Simulation summary

| formula | symmetry | functional | result | experiment |
|---|---|---|---|---|
| ordered Ba₀.₅Sr₀.₅Al₂S₂Se₂ | C222, orthorhombic | HSE12s | bulk modulus 34 GPa | - |
| TaPt₂ | Immm, orthorhombic | PBEsol | bulk modulus 284 GPa | - |
| LaPd₂In | R3̄m, rhombohedral | PET-OMAD-S (machine-learned potential) | mean atomic volume 21.8 Å³/atom | LaPd2In (P63/mmc): volume 21.84 Å³/atom (293 K, diffraction) |
| ZnCu3O4 | Pm-3m | HSE06+D3(BJ) | computed band gap Eg 0.00 eV | - |